Formula & Space group & System & Functional & Remark & Result & experimental value \\
\hline
Ag$_{8}$Cu$_{8}$Zn$_{8}$Sn$_{7}$IrSe$_{32}$ & C2 & - & r2SCAN+rVV10 & - & max. atomic moment 0.29 μB; magnetization 0.00 T; absolute spin polarisation at the Fermi level 0.00 %; energy of the lowest non-ferromagnetic order relative to the ferromagnetic state -13 meV per magnetic atom & - \\
Sr5In2Bi6 & Pbam & - & r2SCAN+rVV10 & - & surface energy weighted by Wulff facet area fractions 0.67 J/m²; fractional area of the dominant set of symmetry-equivalent faces on the Wulff polyhedron 35 %; ECS flatness 1.059; elongation of the Wulff shape 1.08; equilibrium crystal shape (ECS) sphericity Ψ 0.95; ΔE$_{f}$ (5 nm particle) -0.672 eV/atom & - \\
Ti$_{47}$ReIn$_{16}$ & Cm & - & r²SCAN & the magnetic order is undecided & magnetization M 0.04 μ_B/atom & - \\
MnCo$_{3}$Ga$_{2}$ & P4/nmm & - & r²SCAN & - & magnetization M 0.00 μ_B/atom & - \\
Rb2NaSbSe4 & I-42m & - & r2SCAN+rVV10 & - & mean atomic volume 31.3 Å³/atom & - \\
Cd$_{3}$BeTe$_{4}$ & P$\bar{4}$3m & - & DD-r2SCANH with spin-orbit coupling & - & lowest direct band-to-band transition energy minus band gap in DD-r2SCANH 0.00 eV & - \\
La$_{2}$Cu$_{2}$O$_{5}$ & Pbam & - & r²SCAN & - & mean atomic volume 12.4 Å³/atom & volume 12.52 Å³/atom (296 K, diffraction) \\
Pt6ZnIn & Fm-3m & (110) surface & r²SCAN & - & surface energy per unit area 1.64 J/m² & - \\